When Te (P3121) is measured, the volume is 33.94 Å³/atom (diffraction). Calculations on tellurium-I with DFT-LDA yield a volume of 32.1 Å³/atom.

With GGA-PBE, we obtain for Mg2Cd4S5Te [P3m1] a hole mass (harmonic mean over directions) of 0.435 m_e, a shear modulus (Hill average) of 16.87 GPa, a Young's modulus (Hill average) of 45.42 GPa, an elastic constant C11 of 76.96 GPa and an elastic constant C12 of 37.24 GPa.

With r2SCAN+D3(BJ), we obtain for Mo3TaS8 [P-6m2] ((0001) biaxial strain, ε = -0.5%) a strain normal to the (0001) plane of 0.162 %.

Calculations on Bi2Mg2Ca [P-3m1] with SevenNet-0 (machine-learned potential) (remark: without LO-TO splitting) yield a highest zone-center phonon of 185 cm-1.